First-principles data

Mg₂YbSb₂ (P-3m1, trigonal), -0.75% biaxial strain parallel to (0001)
functional: PBEsol
remark: 4f levels left out
calculated minimum direct band gap: 1.517 eV

SiGe5 (I-4m2), at 3 GPa
functional: GW (G₀W₀@PBE)
calculated minimum direct band gap: 0.861 eV

GeSi4C5 (R3m), -1.5% biaxial strain in the (0001) plane
functional: GFN1-xTB (tight binding)
calculated minimum direct band gap: 3.024 eV

rhombohedral AlLaO₃ (R-3c, rhombohedral)
functional: HSE06
calculated minimum direct band gap: 5.586 eV
experimental value: band gap = 5.6 eV (single crystal, optical measurement)

ordered Cd₀.₅Zn₀.₅Se₀.₇₅Te₀.₂₅ (Pmm2, orthorhombic), [001]–[010] shear strain: +3.6%
functional: HSE06@PBE
calculated minimum direct band gap: 1.125 eV

ordered AlSe₀.₅S₀.₅ (Pmn2₁, orthorhombic)
functional: PBEsol
calculated minimum direct band gap: 1.761 eV

TiO₂ (P3₂21, trigonal), +1.5% biaxial strain parallel to (0001)
functional: PBEsol0
calculated minimum direct band gap: 5.832 eV
experimental value: unstrained TiO2 (anatase, I41/amd): smallest direct gap = 3.98 eV (experiment quoted from earlier work)

TiWO5 (Pmm2)
functional: r²SCAN
calculated minimum direct band gap: 0.797 eV

SnAl₂CdO₆ (P-3m1, trigonal), -1.5% biaxial strain parallel to (0001)
functional: PBE0
calculated minimum direct band gap: 1.338 eV

MgCaPI (R3m, rhombohedral)
functional: PBE
calculated minimum direct band gap: 2.344 eV

ZrAl₂BaO₆ (P4/mmm, tetragonal)
functional: LDA
calculated minimum direct band gap: 2.146 eV

CeBaNaSbO₆ (F-43m, cubic), -1% [111] uniaxial strain
functional: PBEsol
calculated minimum direct band gap: 2.071 eV